First-principles data

Within MACE-MPA-0 (machine-learned potential), tetragonal ordered BaHf$_{0.5}$Zr$_{0.5}$O$_3$ (P4/mmm) (at p = 4.5 GPa) is found to have a V/N of 14.7 A^3/atom. Within PBEsol, tetragonal AgCuCl$_2$ (P$\bar{4}$m2) (at p = 1 GPa) is found to have a lowest zone-center optical phonon frequency (negative if imaginary) of 27.75 1/cm. Within PBE+U, orthorhombic CrYNaO$_4$ (Pbcm) is found to have a formation energy from the elements of -2.71 eV atom⁻¹. AgCu3In2 (Amm2) (+1.2% biaxial strain in the (001) plane) was studied in PBEsol, where its electronic density of states near the Fermi level (within about 0.2 eV) equals 0.261 states/eV per atom and its avg. in-plane stress (+ = tension) equals 1.592 GPa. wurtzite aluminium nitride (biaxially strained by +1.5% in the (0001) plane) was studied in MEAM (force field), where its V/N equals 10.6 A^3/atom. When unstrained AlN (P63mc) is measured, the volume is 10.43 Å³/atom (diffraction). rhombohedral GaBiSe$_2$Te (R3m) was studied in PET-MAD-S 1.6+D3(BJ) (machine-learned potential), where its V/N equals 26.9 A^3/atom. monoclinic zirconium(IV) sulfide (P2$_1$/c) was studied in GFN1-xTB (tight binding), where its V/N equals 21.1 A^3/atom. Within r²SCAN, a nanosheet of ordered WS$_{0.5}$Se$_{1.5}$ (uniaxial ΔL/L$_0$ = +2% along the in-plane direction orthogonal to a shortest lattice vector) is found to have a calculated direct band gap of 1.591 eV. Within PBE0@PBE, orthorhombic Ge$_2$SiN$_4$ (Imma) is found to have a calculated energy gap of 4.29 eV. Within PBE, tetragonal ordered In$_{0.5}$Ga$_{0.5}$Se$_{0.5}$Te$_{0.5}$ (P4/mmm) is found to have an electronic density of states near the Fermi level (within about 0.2 eV) of 0.365 states/eV per atom and an average electron speed at the Fermi level of 8.552 10⁵ m/s. A sheet of HfTe5 (+1.5% biaxial strain in its plane) was studied in PET-MAD-S 1.6 (machine-learned potential), where its strain energy equals 3.829 meV/atom and its mean in-plane 2D stress (positive = tensile) equals 0.859 N/m. beta-trisilicon tetranitride (uniaxial [1$\bar{1}$00] strain of -2%) was studied in GFN1-xTB (tight binding), where its directionally averaged hole effective mass (harmonic mean) equals 1.640 mₑ, its strain energy equals 3.239 meV/atom and its uniaxial stress σ (positive in tension) equals -4.514 GPa. Within optB88-vdW, monoclinic Pt$_3$NbS$_6$Se$_2$ (P2/m) (biaxially strained by -3% in the (100) plane) (remark: doubtful) is found to have an electronic density of states near the Fermi level (within about 0.4 eV) of 0.333 states/eV per atom and a strain energy of 16.17 meV/atom. tetragonal FeZrRbAs$_2$ (I$\bar{4}$m2) ((101)-layered antiferromagnetic order) was studied in PBEsol, where its electronic density of states near the Fermi level (within about 0.4 eV) equals 0.606 states/eV per atom, its highest spin moment of any atom equals 2.557 Bohr magnetons and its E − E$_{FM}$ (reference started ferromagnetic) equals 41.52 meV per Fe atom. trigonal AlGaInAs$_3$ (P3m1) was studied in PBE (remark: without LO-TO splitting), where its highest phonon wavenumber at q = 0 (without LO–TO splitting) equals 348 1/cm. Within PET-OMAD-S (machine-learned potential), orthorhombic ReW$_2$O$_9$ (Cmmm) is found to have a bulk modulus of 182 GPa.